Computed values

1. MnP-type PtSi: PET-MAD-S 1.6 (machine-learned potential) volume per atom 15.2 Å^3/atom [measured: volume = 14.95 Å³/atom (diffraction)]
2. Al₂SbBi [P4̄m2]: revPBE (remark: doubtful: it includes the strain energy of another functional's geometry) formation energy per atom -0.06 eV/atom
3. MoVS₂TeSe [P3m1], 1 + 1 superlattice: LAK net magnetization 0.16 Bohr magnetons per atom
4. intermetallic Co₂NiCu [P2/m]: r2SCAN D(E) averaged from about 0.4 eV below to about 0.4 eV above EF 0.906 states/eV per atom, spin polarization ratio near the Fermi energy -70.15 %, largest single-site spin moment (m_max) 1.908 μB
5. In₃Ga₃P₂As₂Sb₂ [Pmm2], 1 + 1 superlattice: r2SCAN ρ_calc 5.244 g/cm³, avg. NN distance rNN 2.526 Å, lattice constant a 4.214 Å, lattice parameter b 4.215 Å, unit-cell parameter c 17.99 Å, avg. distance from In to its 4 NNs 2.657 Å
6. Fe₂Co₂PdPtNi₂ [Pmmm], 2 + 2 superlattice: PBE (remark: doubtful: it includes the strain energy of another functional's geometry) formation energy per atom -0.08 eV/atom
7. HfScN₂ (hafnium scandium nitride) [P4/nmm], 2 + 2 superlattice: PBE elastic Debye temperature θD 626.9 K
8. VTe2, sheet, two layers, parallel, Te over V: LDA (VWN) net magnetization 0.04 Bohr magnetons per atom
9. Ti₂MoWSe₈ (titanium molybdenum tungsten selenide) [P6̄m2], 1 + 1 superlattice: GFN1-xTB (tight binding) (remark: doubtful: it relaxed to a cell whose proportions differ from the given one's by over 8%) volume per atom 19.2 Å^3/atom
10. SnPbCSi [Pmm2], 1 + 1 superlattice: PET-OMAD-S (machine-learned potential) formation energy per atom 0.87 eV/atom
11. BaPbSn₂O₆ (barium lead tin oxide) [P4/mmm]: SevenNet-0 (machine-learned potential) formation energy per atom -1.81 eV/atom
12. PbHgSe₂ (lead mercury selenide) [P3m1]: PBEsol volume per atom 33.4 Å^3/atom